Task: estimate the PET-OMat-S (machine-learned potential) result for Rh1 Sr2 (space group Fm-3m).
Answer: formation energy per atom -0.12 eV/atom

Task: estimate the r2SCAN meta-GGA result for Au1 Ge2 La2 Zn1 (space group P-6m2).
Answer: formation energy per atom -0.87 eV/atom

Q: What does MS0 give for Co3 Pt1 Si4 Zr2 (space group P-4m2) (remark: doubtful: it includes the strain energy of another functional's geometry)?
A: The formation energy per atom is -0.76 eV/atom.

Task: estimate the MACE-MPA-0 (machine-learned potential) result for Al1 Na2 Te4 Ti1 (space group P-3m1) (superlattice period 2 + 2).
Answer: formation energy per atom -0.72 eV/atom

Q: What does r2SCAN meta-GGA give for GdYRu2Pd2 (space group Imm2) (1 + 1 superlattice) (remark: doubtful: it includes the strain energy of another functional's geometry)?
A: The formation energy per atom is -0.50 eV/atom.

Q: What does r2SCAN meta-GGA give for Co2 Fe1 Ni2 (space group P4/n) (superlattice period 2 + 2) (remark: doubtful: it includes the strain energy of another functional's geometry)?
A: The formation energy per atom is -0.03 eV/atom.

Task: estimate the DFT-LDA result for Ag1 Cu6 In1 (space group P-6m2) (remark: doubtful: it includes the strain energy of another functional's geometry).
Answer: formation energy per atom 0.04 eV/atom

Q: What does DFT-LDA give for Cs2 S4 Se1 Te1 (space group P1) (remark: doubtful: it includes the strain energy of another functional's geometry)?
A: The formation energy per atom is -0.62 eV/atom.

Q: What does RPA@r2SCAN give for TiS (titanium(II) sulfide) (space group P63/mmc)?
A: The formation energy per atom is -1.62 eV/atom.
As measured, it has a formation enthalpy of -269.8 kJ/mol (thermochemical tables of Kubaschewski et al.).

Task: estimate the DFT-LDA result for Cl1 H2 I3 Lu1 Y1 (space group P3m1) (superlattice period 1 + 1).
Answer: formation energy per atom -1.63 eV/atom

Task: estimate the DFT (PBEsol) result for La1 Sc1 Si1 Zr1 (space group C2/m) (superlattice period 2 + 2).
Answer: formation energy per atom -0.44 eV/atom

Q: What does rev-vdW-DF2 give for WPtRhCo (space group Ama2) (1 + 1 superlattice) (remark: doubtful: it includes the strain energy of another functional's geometry)?
A: The formation energy per atom is -0.20 eV/atom.